First-principles data

compound  symmetry  experiment  method  remark  result
Al$_{5}$Sb$_{3}$Te$_{3}$  Cm, No. 8  -  HSE06 hybrid DFT  -  theoretical least direct gap 1.25 eV; theoretical band gap with spin-orbit coupling 1.17 eV; density 4.32 g/cm³; energy above competing phases 23 meV/atom
RbCO$_{2}$N$_{5}$  Cc, No. 9  -  r2SCAN, of the electrons alone, at long wavelengths  -  refractive index 1.584; birefringence 0.107
Ni$_{2}$MnIrO$_{8}$  Cmmm, No. 65  -  r2SCAN meta-GGA  -  volume 9 Å³ per atom
ZnAl$_{4}$As$_{4}$Se  R3m, No. 160  -  HSE06 hybrid DFT  -  theoretical least direct gap 2.48 eV; theoretical band gap with spin-orbit coupling 2.03 eV
tetragonal zircon BiVO4  I41/amd  highest zone-centre phonon = 858 cm⁻¹ (Raman)  r2SCAN, harmonic  -  lowest optical phonon at Γ (negative if imaginary) by r2SCAN 65 cm⁻¹; highest phonon at Γ without the LO shift by r2SCAN 877 cm⁻¹; lowest phonon among the waves that double the cell (negative if imaginary) by r2SCAN 32 cm⁻¹; most imaginary phonon (negative, or 0 if there is none) by r2SCAN 0 cm⁻¹; top of the phonon spectrum by r2SCAN 930 cm⁻¹; mean phonon frequency by r2SCAN 342 cm⁻¹
Ti8N5  P-4m2  -  r2SCAN meta-GGA  -  net moment 0.0 μB per atom
RbCO$_{2}$N$_{4}$  C2/c, No. 15  -  G0W0@r2SCAN (with r2SCAN's spin-orbit coupling added)  -  theoretical least direct gap by G0W0 with spin-orbit coupling 4.21 eV; theoretical excess of the least direct gap over the band gap by G0W0 with spin-orbit coupling 0.02 eV
Ag2Ga2TeS3  C2  -  a photodiode's simulation (drift-diffusion, with HSE06's gap and carriers and r2SCAN+rVV10's spectrum)  for evenly absorbed light, since the calculation absorbs none  photodiode bandwidth 16.03 GHz; saturation current density 5068.8 A/cm²